| crystal | symmetry | case | theory | remark | result | experiment |
|---|---|---|---|---|---|---|
| Ni$_3$InSn$_2$ | P6/mmm | - | SevenNet-l3i5 (machine-learned potential) | without LO-TO splitting | ω$_{max}$(Γ) 229 cm^-1 | - |
| epsilon-InSe | - | - | HSE06+D3 | - | calculated electronic band gap 1.21 eV | band gap = 1.31 eV (4 K, near-band-edge photoluminescence peak) |
| VWIrAu | Pmmm | - | r2SCAN | - | mean atomic volume 14.8 Å³/atom | - |
| Ba$_2$V$_2$Se$_2$OF$_2$ | I4/mmm | -0.75% uniaxial strain parallel to [100] | r2SCAN+D3(BJ) | not the ground state | calculated electronic band gap 0.24 eV | - |
| BaSrTe2 | R-3m | - | r2SCAN+D3(BJ)-ATM | - | lowest optical-branch frequency at the BZ center (negative for an imaginary mode) 80.75 cm^-1; average ε$_∞$ 5.394; polarization-averaged long-wavelength refractive index 2.322; optical anisotropy Δn (n$_e$ − n$_o$) 0.006 | - |
| Cu$_3$Ni$_3$Sn$_2$ | Fmmm | - | PBEsol | - | DOS within ~0.2 eV of E$_F$ 0.567 states/eV per atom | - |
| SrGeN2 | I-42d | - | PBEsol | - | calculated direct gap E$_g$,dir 2.639 eV | - |
| Ti$_3$Sn | Pmmn | - | HSE06 | - | DOS within ~0.2 eV of E$_F$ 0.783 states/eV per atom | - |
| SrMg2CuGa | I4mm | - | r2SCAN | - | E$_{form}$ -0.21 eV/atom | - |
| CaMgGa2 | Fm-3m | - | HSE06 | doubtful: it includes the strain energy of another functional's geometry | E$_{form}$ -0.31 eV/atom | - |
| CsKOsO$_4$ | I$\bar{4}$ | - | r2SCAN+D3(BJ) | without LO-TO splitting | ω$_{max}$(Γ) 897 cm^-1 | - |
| InZnAsO | R$\bar{3}$m | - | HSE06 | - | DOS within ~0.2 eV of E$_F$ 0.151 states/eV per atom | - |
| Ti2NbTa3N6 | R3 | - | PET-OMat-S (machine-learned potential) | - | bulk modulus 287 GPa | - |
| In$_3$GaAs$_2$P$_2$ | Pmm2 | - | HISS | - | calculated electronic band gap 1.48 eV | - |
| CuGa$_3$P$_2$Te$_2$ | P$\bar{4}$m2 | - | PBEsol | - | E$_{form}$ -0.28 eV/atom | - |
| MgCu$_2$GeSe$_3$Te | Cm | - | HSE06 | - | calculated electronic band gap 1.12 eV | - |
| Ga$_5$As$_4$Sb | R3m | at 3 GPa | HSE06 | - | calculated direct gap E$_g$,dir 0.644 eV | - |
| Ti$_5$Mo | Cmmm | - | HSE06 | - | calculated electronic band gap 0.00 eV | - |
| NbRuAl | Cmcm | - | vdW-DF2 | - | DOS within ~0.2 eV of E$_F$ 0.509 states/eV per atom | - |
| NiBiTe | Pmn2$_1$ | - | SevenNet-0 (machine-learned potential) | - | bulk modulus 71 GPa | - |
| AlSc2Ga2N5 | R-3m | - | r2SCAN | without LO-TO splitting | ω$_{max}$(Γ) 728 cm^-1 | - |
| NaFeO$_6$Cl | P312 | - | r2SCAN+rVV10 | - | mean atomic volume 10.6 Å³/atom | - |
| BaGa2Si2 | P-3m1 | - | LDA | - | E$_{form}$ -0.24 eV/atom | - |
| Nb3IrPt2 | P4/mmm | - | PBEsol | without LO-TO splitting | ω$_{max}$(Γ) 235 cm^-1 | - |